Calculated properties

HSEsol run on TiFe [Pm-3m] finished: atomic volume = 13.9 Å3/atom; vs observed: volume 13.18 Å³/atom (diffraction)
vdW-DF-cx run on orthorhombic zinc germanium dinitride finished: lattice parameter a = 5.453 Å, cell length b = 6.424 Å, cell length c = 5.200 Å; vs observed: a = 5.454, b = 6.441, c = 5.194 Å (diffraction, on the paper's own axes)
PBE run on tetragonal CsAuI3 perovskite finished: atomic volume = 44.8 Å3/atom; vs observed: volume 41.49 Å³/atom (297 K, diffraction)
r²SCANh run on CdCl2-type iron dichloride (remark: in its own antiferromagnetic order) finished: magnetization M = 0.00 μB/atom; vs observed: saturation moment per atom 1.467 μB (single crystal, in a saturating field, 4.2 K, saturation magnetisation above the metamagnetic transition)